Fr4Na4Te3Se (I4mm) by r²SCAN → volumetric mass density 4.977 g/cm3, mean nearest-neighbour distance 3.350 angstrom, lattice constant a 7.485 angstrom, cell length c 17.22 angstrom, mean Te–neighbor distance (4 nearest neighbors) 3.162 angstrom, mean Se–neighbor distance (4 nearest neighbors) 2.991 angstrom
TiNiCo₅ (P4/mmm), fixed TiNiPt₅ cell by GGA-PBEsol (remark: doubtful; without LO-TO splitting) → highest-frequency Γ mode without LO–TO splitting 171 cm⁻¹
Ba2Lu2O5 (P4/mmm), +3% biaxial strain in the (001) plane, other dimensions held by HSE → computed band-gap energy 3.37 eV
LaTlS₂ (R3̄m) by HSE03 → computed direct gap E_g,dir 3.069 eV
Cs₂MgC₂O₆ (R3̄m) by EV93 → average electron effective mass 0.77 m_e
ordered Hf₀.₅Zr₀.₅B₂ (Immm) by r2SCAN+D3(BJ)-ATM+SOC → cell volume per atom 10.0 Å³ per atom
ruthenium aluminide (RuAl) (P4/mmm) by PBEsol+DMFT → maximum long-time d-shell magnetic moment in the paramagnetic phase 0.124 μ_B, largest instantaneous d-electron local moment 1.411 μ_B, quasiparticle mass enhancement factor m*/m_b 1.210
Sn4SSe2Te (C2/m) by optB88-vdW → formation enthalpy -0.44 eV per atom
NiAs-type ScTe (P63/mmc), +1% uniaxial strain along [1-100] by r²SCAN → computed band-gap energy 0.00 eV
BaMg₂Sb₂ (P3̄m1) by SevenNet-0 (machine-learned potential) → cell volume per atom 33.2 Å³ per atom; vs experiment: volume 31.92 Å³/atom (diffraction)
Mg₂Sc₂Ni (I4/mmm), under biaxial strain of +2% in the (001) plane, other dimensions fixed by rSCAN → near-Fermi-level density of states (DOS, window half-width ≈ 0.2 eV) 0.513 states/eV per atom
NaIrS₂ (R3̄m) by DD-RSH-CAM → computed band-gap energy 2.46 eV